First-principles data

| Crystal | Space group | Case | Theory | Remark | Result | experiment |
|---|---|---|---|---|---|---|
| GaAlO3 | R3 | - | HSE06@PBE | - | calculated E_g 5.71 eV | GaAlO3 (alloy, R-3c): band gap 6.45 eV (film, XPS energy-loss onset) |
| LiFeP (lithium iron phosphide) | P4/nmm | neutral lithium vacancy, 24-atom cell | r²SCAN | - | DOS within ~0.4 eV of E_F 0.656 states/eV per atom | - |
| wurtzite InN (10-10) | - | 12.4 Å film | MS2 | - | EA 4.96 eV | InN (P63mc): electron affinity 5.8 eV (approximate value) |
| Al7P2As5 | R3m | magnesium on the aluminum site (site 1 of 7), 1 in 21 | SCAN | doubtful: it includes the strain energy of another functional's geometry | ΔE_sub 1.01 eV | - |
| Mg2TeS | P4/mmm | - | r²SCAN | - | calculated E_g 1.58 eV | - |
| FeCoNi intermetallic | Imm2 | - | PET-OMat-S (machine-learned potential) | - | lowest optical-branch frequency at the BZ center (negative for an imaginary mode) 175.2 cm-1 | - |
| ZrTiGe2 (zirconium titanium germanide) | R-3m | (11-20) face, 7.6 Å film | revPBE | - | DOS within ~0.2 eV of E_F 0.767 states/eV per atom | - |
| GeSb2S2Te2 | R3m | free-standing 2D crystal, 1 layer | rev-vdW-DF2 | - | formation energy -0.17 eV per atom | - |